compound & symmetry & system & functional & remark & result & expt. \\
\hline
GeSi7 & P-43m & uniaxial [111] strain of -2% & MACE-MPA-0 (machine-learned potential) & - & cell volume per atom 20.5 Å³/atom & - \\
SrBe3O4 & P-62c & - & MACE-MPA-0 (machine-learned potential) & - & cell volume per atom 10.4 Å³/atom & volume 10.21 Å³/atom (diffraction) \\
rocksalt ZrP & - & at 5 gigapascals & GGA-PBEsol & - & cell volume per atom 17.3 Å³/atom & ZrP (Fm-3m) at ambient pressure: volume 18.30 Å³/atom (diffraction) \\
Ti3Nb2Ru5 & P2/m & - & r²SCAN & - & enthalpy of formation -0.61 eV atom⁻¹ & - \\
InScAl2O6 & Cm & - & LAK & doubtful: it includes the strain energy of another functional's geometry & enthalpy of formation -2.98 eV atom⁻¹ & - \\
Fe2PtPdNi4 & Amm2 & - & PET-OMat-S (machine-learned potential) & - & lowest q = 0 optical phonon frequency ν_opt (minus sign if imaginary) 98.82 cm⁻¹ & - \\
FeCo4 & I4/mmm & uniaxial [100] strain of -1% & DFT-LDA & - & density of states within about 0.2 eV of the Fermi energy 1.102 states/eV per atom; electron spin polarization in an energy window around EF -42.15 %; highest spin moment of any atom 2.412 μB & - \\
In3AsSb2 & Imm2 & - & PET-OMAD-S (machine-learned potential) & - & cell volume per atom 32.3 Å³/atom & - \\
Ge5SiN8 & F-43m & - & PBE+D3(BJ) & - & hole effective mass (harmonic mean over directions) 0.696 m_e & - \\
Hf2ZrTiO8 & Pm & +1.5% biaxial strain in the (001) plane & MACE-MPA-0 (machine-learned potential) & - & cell volume per atom 11.7 Å³/atom & - \\
wurtzite BeSe & - & - & GFN1-xTB (tight binding) & - & elastic tensor component C44 58.87 GPa & - \\
Ga3AlN4 & R-3m & biaxially strained by -0.75% in the (0001) plane & PBE+D4 & - & average electron effective mass 0.26 m_e & - \\
PtCuAsS2 & Cmc2_1 & uniaxial [010] strain of +2.4% & GGA-PBEsol & - & cell volume per atom 17.3 Å³/atom & unstrained PtCuAsS2 (Cmc21): volume 17.45 Å³/atom (diffraction) \\
SnGeO4 & Cmmm & uniaxial [010] strain of +1.2% & PET-OMat-S (machine-learned potential) & without LO-TO splitting & top zone-centre optical mode 724 cm⁻¹ & - \\
PdCuAuSn & F-43m & at 5 gigapascals & GGA-PBEsol & - & unit cell dimension a 6.295 Å; mass density 12.93 g cm⁻³; average nearest-neighbor distance 2.726 Å & - \\
NaSr3BiO6 & R-3c & uniaxial [1-100] strain of -1.2% & GGA-PBE & - & average Poisson strain 0.348 % & - \\
NbMo & Cmmm & at 8 gigapascals & GGA-PBE & - & unit cell dimension a 3.191 Å; lattice parameter b 4.536 Å; cell length c 4.481 Å; mass density 9.671 g cm⁻³; average nearest-neighbor distance 2.751 Å; shortest bond length from Nb to its first coordination sphere 2.751 Å & - \\
CsK3Se6 & Cm & - & GGA-PBEsol & - & hole effective mass (harmonic mean over directions) 1.373 m_e & - \\
ZnSiPBi & R3m & - & GGA-PBE & - & enthalpy of formation 0.22 eV atom⁻¹ & - \\
Co3Au3Sn2 & P-6m2 & biaxially strained by +3% in the (0001) plane & GGA-PBEsol & - & ε⊥ (normal to the (0001) plane) -3.239 % & - \\
double perovskite MgLa2TiO6 & - & at 3 gigapascals & vdW-DF2 & - & calculated Eg^dir 3.219 eV & - \\
Sr2MgWO6 & I4/m & biaxially strained by -1.2% in the (001) plane & GGA-PBE & - & static dielectric constant ε0 21.3 & - \\
K4SbNbO6 & P3 & - & DFT-LDA & doubtful & hole effective mass (harmonic mean over directions) 6.121 m_e & - \\
WMoSTe3 & P3m1 & - & r²SCAN+rVV10 & doubtful: it includes the strain energy of another functional's geometry & enthalpy of formation -0.35 eV atom⁻¹ & - \\